At the r2SCAN+rVV10 level, triclinic C14H14CuN4O6 (P-1) shows a θCW of -1.1 K.
At the r²SCAN level, monoclinic Hf-Cr-In compound Hf4Cr2In5 (P2/m) shows a θCW of 621 K.
According to r²SCAN, tetragonal MnGa2Se4 (manganese gallium selenide) (I-42m) has a θCW of -62 K. When MnGa2Se4 (I-4) is measured, the Curie-Weiss temperature is -23 K (give or take 2, by magnetic susceptibility, on a powder).
At the r2SCAN+U+rVV10 level, rhombohedral sodium thallium molybdenum chloride NaTl2MoCl6 (R-3m) shows a θCW of -15 K.